DFT results

GaFe<sub>3</sub>Mn<sub>3</sub>Ge (P4mm), +0.75% equibiaxial strain in (001) by DFT (r2SCAN) -> net magnetic moment μ 2.03 Bohr magnetons per atom
BiNaO<sub>2</sub> (R-3m) by MACE-MPA-0 (machine-learned potential) -> stiffness matrix element C44 22.31 GPa, VRH Poisson's ratio 0.282, polycrystalline longitudinal sound velocity 3.826 km/s, polycrystalline transverse sound velocity 2.107 km/s, elastic Debye temperature θ<sub>D</sub> 279.1 K
Al<sub>3</sub>B<sub>5</sub>N<sub>8</sub> (Pmm2), pressure: 1.5 GPa by HSE06@PBE (remark: doubtful: the step to a band edge, which was taken from another method's bands, may not hold here) -> calculated VBM–CBM gap 4.93 eV
RbCl (Pm-3m), +1.2% biaxial strain in the (110) plane by HSE06@PBE -> calculated VBM–CBM gap 6.35 eV; vs expt.: unstrained RbCl (Fm-3m): band gap = 8.29 eV
AlCu<sub>2</sub>ScO<sub>4</sub> (P-3m1) by DFT (r2SCAN) (remark: doubtful) -> orientationally averaged effective hole mass (harmonic average) 1.377 m0
Mo<sub>2</sub>WC<sub>3</sub> (P-6m2) by SevenNet-l3i5 (machine-learned potential) -> arithmetic mean of the Voigt and Reuss shear moduli 164.4 GPa, Young's modulus (Voigt–Reuss–Hill average) 431.3 GPa, stiffness matrix element C11 563.5 GPa, stiffness matrix element C12 295.1 GPa, stiffness matrix element C13 222.7 GPa, stiffness matrix element C33 856.8 GPa
HfZrO4 (P-4m2), +1.6% uniaxial strain along [001] by PW91 -> calculated VBM–CBM gap 4.35 eV
ScNbGe2F6 (Amm2) by rVV10 -> volume 15.1 Å³/atom
AlGaP<sub>2</sub> (Pmn2<sub>1</sub>) by DFT (PBE) (remark: doubtful) -> electron effective mass 0.36 m0
AgVF4 (C2/c) by DFT (r2SCAN) -> net magnetic moment μ 0.33 Bohr magnetons per atom
CuAu-ordered GaAlAs<sub>2</sub>, +0.5% axial strain in the [100] direction by PBEsol+D3(BJ)+SOC -> calculated VBM–CBM gap 1.00 eV
Bi<sub>5</sub>Sb<sub>3</sub> (R3m), +0.8% axial strain in the [11-20] direction by DFT (r2SCAN) -> a 8.944 angstrom, cell length c 12.07 angstrom, mass density 8.355 g/cc, mean nearest-neighbour (NN) spacing 3.008 angstrom, minimum distance from Sb to its nearest neighbors 2.999 angstrom, longest Sb bond length in the first coordination shell 3.009 angstrom
SnSe2, sheet by DFT (PBEsol) -> electron affinity χ 5.24 eV
ZnCdSeTe (Pmm2), -2% uniaxial strain along [010] by PET-OMat-S (machine-learned potential) -> volume 29.4 Å³/atom
β-tin silicon (I4<sub>1</sub>/amd) by DFT (PBE) (remark: without LO-TO splitting) -> highest Γ-point phonon frequency 333 1/cm; vs expt.: Si (diamond, Fd-3m): highest zone-centre phonon = 520.2 cm⁻¹ (single crystal, 298 K, Raman scattering)
SnZnTe2 (R-3m) by MACE-MPA-0 (machine-learned potential) -> arithmetic mean of the Voigt and Reuss shear moduli 15.98 GPa, Young's modulus (Voigt–Reuss–Hill average) 42.91 GPa, stiffness matrix element C11 61.82 GPa, stiffness matrix element C12 37.32 GPa, stiffness matrix element C13 34.81 GPa, stiffness matrix element C33 73.60 GPa
magnesium germanium nitride (MgGeN<sub>2</sub>) (P3m1) by SevenNet-l3i5 (machine-learned potential) -> stiffness matrix element C44 53.61 GPa
CdZnSSe (P3m1), -2.4% biaxial strain in the (0001) plane by DFT (PBE) -> lowest ω<sub>opt</sub>(Γ) (< 0 if imaginary) 45.76 1/cm
Bi2Te2S (R-3m), +1.6% biaxial strain in the (0001) plane, other dimensions held by hybrid DFT (HSE06) -> calculated VBM–CBM gap 0.40 eV; vs expt.: unstrained Bi2Te2S (R-3m): band gap = 0.22 eV (polycrystal, from the Seebeck coefficient against temperature)
platinum silicide (PtSi) (Pm-3m) by DFT (PBEsol) -> N(E) within ~0.2 eV of E<sub>F</sub> 0.327 states/eV per atom, ⟨v<sub>F</sub>⟩ 9.724 10⁵ m/s, energy difference ΔE with respect to the Pnma phase 446.4 meV atom⁻¹
HgCd5Te6 (Cm) by DFT (LDA) -> volume 33.6 Å³/atom
NbTaLi<sub>2</sub>O<sub>6</sub> (R3) by DFT (PBEsol) -> orientationally averaged effective hole mass (harmonic average) 1.945 m0
AlNa<sub>2</sub>BC<sub>2</sub> (P-6m2), pressure: 6 GPa by RPBE -> volume 12.2 Å³/atom
SiSn (P6<sub>3</sub>mc), pressure: 4 GPa by DFT (PBEsol) -> a 4.158 angstrom, cell length c 20.40 angstrom, mass density 4.789 g/cc, mean nearest-neighbour (NN) spacing 2.545 angstrom, minimum distance from Si to its nearest neighbors 2.543 angstrom, longest Si bond length in the first coordination shell 2.561 angstrom